[r2SCAN] orthorhombic Nb2CN (Pmmn, #59): volume per atom = 11 A^3/atom
[r2SCAN] tetragonal Li2AuIn2 (I41/amd, #141): crystallographic density D_x = 7.03 g/cm3, energy relative to competing phases = 35 meV/atom, E_coh = 2.69 eV atom⁻¹, electronic DOS g(E_F) = 0.37 per eV per atom
[r2SCAN+rVV10] anti-Ruddlesden-Popper Sr4P2O (I4/mmm) (remark: without LO-TO splitting): highest Γ-point phonon frequency = 388 cm^-1
[rev-vdW-DF2] trigonal MgGaBi3Te (P-3m1, #164): magnetic moment = 0.0 μB per atom
[at 0 K, r2SCAN+rVV10] tetragonal YAgTe2 (P-421m, #113): maximum r_ij^S = 0.89 pm/V, max. n³r^S = 26.6 pm/V, best-direction ratio of clamped n³r to the dielectric constant along the field = 1.50 pm/V
[r2SCAN] orthorhombic ScNiSi2 (Cmcm, #63): crystallographic density D_x = 4.51 g/cm3, energy relative to competing phases = -10 meV/atom, electronic DOS g(E_F) = 0.35 per eV per atom
[PBE0] orthorhombic BaSiN2 (Cccm, #66): DFT-PBE0 energy gap E_g = 3.69 eV; vs observed: BaSiN2 (Cmce): optical gap = 4.1 eV (roughly, at an unstated temperature)
[PBEsol] rhombohedral Ba2Pd (R-3m, #166): logarithmic average phonon frequency ω_log = 6.5 meV, λ_ep⟨(ħω)²⟩ = 7 meV²
[HSE06] LuZnAsO (R-3m): computed E_g^dir = 1.19 eV
[r2SCAN] B2 rubidium chloride: high-frequency dielectric constant = 2.58; vs observed: RbCl (Fm-3m): electronic permittivity = 2.18 (square of refractive index)
[r2SCAN, static, by perturbation theory] ScO(OH) (Cmc21): powder-averaged static SHG coefficient = 1.15 pm/V, maximum co-polarised NLO coefficient d in the static limit = 2.00 pm/V
[anisotropic Eliashberg theory in PBEsol] tetragonal NaPb6Sn (P4/mmm, #123): superconducting critical temperature T_c (anisotropic Migdal–Eliashberg) = 3.5 K
[r2SCAN] trigonal CaIn7Sn (P3m1, #156): flat-surface solar absorptance = 17 %, LSPR quality factor −ε′/ε″ (λ = 633 nm) = 1.45, R(633 nm) = 84 %, visible light transmittance of a film 10 nm thick = 14 %, polarization contrast in reflectance at 633 nm = 5 points, mean interband contribution to Im ε between 800 and 2500 nm = 98.7
[r2SCAN] trigonal PdTi3S6 (P31m, #157): magnetic moment = 0.0 μB per atom
[HSE06] tetragonal Cs2NaPtH5 (P4/mmm, #123): computed E_g^dir = 2.56 eV
[DD-r2SCANH with spin-orbit coupling] La2OSeF2 (R-3m): lowest direct band-to-band transition energy minus band gap in DD-r2SCANH = 0.29 eV
[r2SCAN+rVV10] cotunnite-type strontium chloride (Pnma, #62): computed bandgap = 5.9 eV; vs observed: SrCl2 (Fm-3m): band gap = 7.5 eV (Cl K and L2)
[HSE06 with spin-orbit coupling] trigonal GaPBr (P-3m1, #164): computed bandgap = 1.4 eV
[r2SCAN] SrNi2Ge2 (I4/mmm): heat of formation = -0.5 eV atom⁻¹
[HSE06] monoclinic barium azide (Ba(N3)2) (C2/m, #12): heat of formation = -0.1 eV atom⁻¹; vs observed: Ba(N3)2 (P21/m): formation enthalpy = -22.2 kJ/mol, or -0.0329 eV/atom (298 K)
[r2SCAN] hexagonal HfTiSn (P63/mmc, #194): volume per atom = 20 A^3/atom
[r2SCAN] MoPoO4(SO4) (P3m1): crystallographic density D_x = 5.12 g/cm3, energy relative to competing phases = 27 meV/atom, E_coh = 4.57 eV atom⁻¹
[r2SCAN] ScWC2 (P63/mmc): computed bandgap = 0.0 eV
[anisotropic Eliashberg theory in PBEsol] rhombohedral Li2BaAg2Bi2 (R-3m, #166): superconducting critical temperature T_c (anisotropic Migdal–Eliashberg) = 0.0 K
[r2SCAN] monoclinic CsRbBr6 (P21, #4): computed Kane energy E_P of the lowest direct interband transition = 0.07 eV
[r2SCAN] hexagonal NbSb (P-6m2, #187): heat of formation = -0.2 eV atom⁻¹
[r2SCAN] tetragonal Rb2LiCuI4 (I-42m, #121): heat of formation = -1.2 eV atom⁻¹
[HSE06 with spin-orbit coupling] cubic Tl3VSe4 (I-43m, #217): computed bandgap = 2.2 eV
[r2SCAN] trigonal Pt3Ga5Si (P3m1, #156): crystallographic density D_x = 10.37 g/cm3, energy relative to competing phases = 7 meV/atom, E_coh = 4.59 eV atom⁻¹, electronic DOS g(E_F) = 0.34 per eV per atom
[r2SCAN+U] trigonal Li2UF6 (P31m, #157): crystallographic density D_x = 6.13 g/cm3
[r2SCAN] orthorhombic GdThRu6B4 (Pmmm, #47) (remark: the magnetic order is undecided): highest magnetic moment on any atom = 7.09 μB, net magnetization = 0.00 T, magnitude of the spin polarization at the Fermi level = 0.0 %, FM stabilisation energy against the most favourable competing order = -2 meV per magnetic atom
[linear response in r2SCAN] tetragonal Ba2AgO2Cl2 (I4/mmm, #139): electron-phonon coupling constant λ = 0.28